Simulation summary

Ag3 Au1 Sn2 Te8 Ti2 [C2] by DFT-r2SCAN → V/N 33.3 Å³ per atom
Co4 Cu1 Ni1 Pt4 [Cm] by PET-OMat-S (machine-learned potential) → V/N 13.1 Å³ per atom
Nb3 O8 V1 [C2/m] by DFT-r2SCAN → V/N 13.6 Å³ per atom
Mo1 Re1 Te8 V1 W1 [Cm] by rev-vdW-DF2 → V/N 25.1 Å³ per atom
Ge1 Nb1 Ta1 [Pnma] by r2SCAN+SOC → V/N 17.0 Å³ per atom
ordered ScTiNi4Al1.5Ga0.5 [Cm] by DFT-r2SCAN → V/N 13.7 Å³ per atom
Ag5 In1 Sr1 [I-4m2] by DFT-r2SCAN → V/N 21.0 Å³ per atom
Cu2 Ga1 Ni3 [C2/m] by DFT-PBEsol → V/N 11.1 Å³ per atom
Al3 B1 Ir6 Y2 [P-6m2] by PET-OMat-S (machine-learned potential) → V/N 16.3 Å³ per atom
Mn1 Pd4 Zn3 [Pmmm] by DFT-HSE06 → V/N 14.5 Å³ per atom
CaPtZn3 [Cmcm] by DFT-r2SCAN → V/N 18.6 Å³ per atom
ZrTiAg [I4mm] by DFT-PBEsol → V/N 18.6 Å³ per atom
ordered AgSbSe2.5S0.5 [Cm] by PET-OMat-S (machine-learned potential) → V/N 28.0 Å³ per atom
Ir3 Mg1 Y3 Zn2 [Amm2] by DFT-PBEsol → V/N 18.9 Å³ per atom
Ge1 Pt2 Sr1 [P63/mmc] by MACE-MPA-0 (machine-learned potential) → V/N 22.2 Å³ per atom
layered perovskite K2ZnF4 by r2SCAN+D3(BJ) → V/N 15.0 Å³ per atom; vs expt.: volume = 15.42 Å³/atom (diffraction)
ordered Cs0.5Rb0.5SbS2 [C2] by DFT-r2SCAN → V/N 35.3 Å³ per atom
WOs2Ga [P4/mmm] by PET-OMAD-S (machine-learned potential) → V/N 14.3 Å³ per atom
Ir1 Rh3 [Pmmm] by DFT-r2SCAN → V/N 13.8 Å³ per atom
Al2 In1 Sb3 [Cmc21] by DFT-HSE06 → V/N 31.1 Å³ per atom
Cl1 I1 Pb1 [P4/nmm] by DFT-r2SCAN → V/N 31.2 Å³ per atom
Cu1 Mo1 [P4/mmm] by MS1 → V/N 13.5 Å³ per atom
Bi3 Nb4 Sb1 Zr4 [Amm2] by DFT-r2SCAN → V/N 22.1 Å³ per atom
Mo12 Pb3 Rh1 [Fm-3] by DFT-PBEsol → V/N 16.3 Å³ per atom